Formula, Space group, Method, Remark, Result, experiment
rock-salt TaN, -, "PET-MAD (a learned potential that was trained on r2SCAN), at its own relaxed structure and not DFT's", -, average volume per atom 10.6 A^3/atom, TaN (P6/mmm): volume 11.31 Å³/atom (diffraction)
MgO, -, revTPSS, -, aggregate shear modulus 127 GPa; E_iso 301 GPa; isotropic Poisson ratio ν 0.182; elastic stiffness constant C11 296 GPa; elastic stiffness constant C12 88.4 GPa; elastic stiffness constant C13 88.4 GPa, "shear modulus 131 GPa (periclase, 298 K, VRH aggregate from single-crystal moduli), Young's modulus 310 GPa (ceramic, typical value), Poisson's ratio 0.183 (300 K, isotropic average from single-crystal constants), C11 286 GPa (single crystal, 293 K, ultrasonic), C12 95.4 GPa (rocksalt, single crystal, Brillouin scattering)"
zinc-blende InP, F-43m, r²SCAN, -, longitudinal sound velocity 4.93 km/s; transverse sound velocity 2.70 km/s; Debye temperature TD 301 K, "longitudinal speed of sound 5.13 km/s, transverse speed of sound 3.1 km/s (zincblende, 300 K), Debye temperature 425 K (quoted as acoustic-phonon Debye temperature, approximate)"
CdI2-type NiTe2, -, r2SCAN+D4, -, magnetization M 0.00 μB/atom, -
cubic CeO2, -, AM05, -, νTO(Γ) 271 cm^-1, "zone-centre TO phonon 283 cm⁻¹ (fluorite, ceramic, F1u mode, IR reflectivity fit)"
C14 NbMn2, -, r²SCAN, in its own antiferromagnetic order, magnetization M 0.00 μB/atom, -
Pr3Ga3Ge2O10S3, P-62c, PBE, -, lattice constant a 10.208 Å; unit cell dimension c 7.456 Å, -
bixbyite-type Tm2S3, -, PBEsol, -, average volume per atom 23.7 A^3/atom, volume 24.35 Å³/atom (diffraction)
Be3Al2Si6O18 beryl, -, PBE+D3, -, static k value 5.5, static permittivity 6.75 (beryl)
Y5Si3, P63/mcm, r²SCAN, -, energy of cohesion 5.11 eV/atom, -
VCl3, R-3, HSE06, -, spin magnetic moment μS on the vanadium atom 1.75 μ_B, -
orthorhombic GeS2, Fdd2, r²SCAN, -, formation enthalpy -0.40 eV/atom, GeS2 (phase not stated): formation enthalpy -125.4 kJ/mol (298 K)
InSb, -, revPBE+D3, without LO-TO splitting, highest Γ-point phonon frequency 177 cm^-1, "highest zone-centre phonon 179.6 cm⁻¹ (zincblende, 300 K, polarized micro-Raman)"
Bi3O4Cl, C2/c, BLYP, -, lattice constant a 20.481 Å; length of lattice vector b 5.913 Å; unit cell dimension c 5.951 Å; β angle 108.13 °, -
CsHoZnTe3, Cmcm, r2SCAN+D4, -, lattice constant a 4.380 Å; length of lattice vector b 16.930 Å; unit cell dimension c 11.607 Å, "a = 4.376, b = 16.721, c = 11.582 Å (153 K, X-ray diffraction, on the paper's own axes)"
CsCl-type TiNi, -, BEEF-vdW, -, magnetization M 0.00 μB/atom, -
Ba2B6O9(OH)4, P2_1, optB86b-vdW, -, lattice constant a 6.820 Å; length of lattice vector b 8.729 Å; unit cell dimension c 8.437 Å; β angle 100.73 °, -
tetragonal U3Si, -, rVV10, -, magnetization M 0.00 μB/atom, -
mullite-type PbAlO(BO3), -, r2SCAN+D4, -, bulk modulus B0 91 GPa, -
KAg11V4O16, Pbca, B3LYP, -, theoretical min. direct gap 2.84 eV, -
diamond-cubic Ge, Fd-3m, PBEsol, -, bulk modulus B0 68 GPa, bulk modulus 75 GPa (4-coordinated)
Co2Al5, P6_3/mmc, rVV10, -, average volume per atom 13.9 A^3/atom, volume 13.67 Å³/atom (diffraction)
gamma-Si3N4, -, LDA, -, average volume per atom 8.1 A^3/atom, "Si3N4 (P63/m): volume 10.40 Å³/atom (295 K, diffraction)"
C40 CrSi2, -, vdW-DF-cx, -, lattice constant a 4.384 Å; unit cell dimension c 6.337 Å, "a = 4.428, c = 6.369 Å (hexagonal CrSi2 type, 300 K)"